First-principles data

crystal, space group, system, experiment, method, remark, result
MoW2, Cmme, -, -, r²SCAN, -, resistivity ρ at 300 K 5.9 μΩ·cm
SrScAgTe3, Cmcm, -, -, r²SCAN, -, average electron effective mass 0.68 m_e
ordered Hf1.5Ti1.5In, "C222, #21", -, -, r2SCAN+D3(BJ)-ATM, "doubtful: the average over energy may be far from the value at the Fermi level itself, and can even change the other way", density of states N(E) averaged over approximately E_F ± 0.4 eV 0.891 states/eV per atom
Na2BiInSe4, P2/m, -, -, r2SCAN+rVV10+SOC, -, average volume per atom 25.1 Å³ per atom
zinc blende cadmium sulfide, -, "biaxial ε_∥ = +3%, (111) plane", "unstrained CdS (P63mc): thermal conductivity = 20 W/(m K) (283 K, handbook value); unstrained CdS (greenockite, P63mc): thermal conductivity = 14 W/(m K) (in the basal plane); unstrained CdS (wurtzite, P63mc): thermal conductivity = 0.2 W/(cm K) (along c)", r²SCAN, -, "lowest optical phonon frequency at Γ (imaginary shown as negative) 213.1 cm-1; Tr(κ_L)/3 at 300 K 15.98 W/(m·K); κ_L (⊥ c, 300 K) 16.44 W/(m·K); c-axis phonon thermal conductivity κ_ph at T = 300 K 15.05 W/(m·K); direction-averaged lattice contribution to the thermal conductivity at 300 K with every element isotopically pure 16.67 W/(m·K)"
Al2CuNiPt2Ti2, "P-4m2, #115", -, -, optB86b-vdW, -, density of states N(E) averaged over approximately E_F ± 0.2 eV 0.657 states/eV per atom
Cu2AgNi2Pd, "Cmmm, #65", -, -, HSE03, doubtful, lowest optical phonon frequency at Γ (imaginary shown as negative) -53.97 cm-1
MoZrS2Te2, "P-6m2, #187", -, -, LDA, doubtful: it includes the strain energy of another functional's geometry, enthalpy of formation -0.87 eV atom⁻¹
AuScO2, "P6_3/mmc, #194", -, -, LDA, -, computed direct band gap 1.795 eV
CoTe5, "P2/m, #10", at 3 GPa, -, r²SCAN, -, density of states N(E) averaged over approximately E_F ± 0.2 eV 0.559 states/eV per atom
ZrCuSn, P63mc, -, -, HISS, -, computed E_gap 0.00 eV
Zn2Sc, "P-62m, #189", -, -, SevenNet-0 (machine-learned potential), doubtful: it relaxed to a cell whose proportions differ from the given one's by over 8%, average volume per atom 17.4 Å³ per atom
orthorhombic cadmium diphosphide, -, "biaxial ε_∥ = -2.4%, (001) plane", unstrained CdP2 (Pna21): volume = 23.07 Å³/atom (diffraction), PET-OMat-S (machine-learned potential), -, average volume per atom 23.4 Å³ per atom
B2 potassium hydride, -, -, -, HSE06, -, computed E_gap 3.18 eV
IrLaGe, "I4_1md, #109", -, -, r²SCAN, -, average volume per atom 22.7 Å³ per atom
AlIn3N2P2, "Amm2, #38", -, -, PBEsol+D3, -, average volume per atom 18.7 Å³ per atom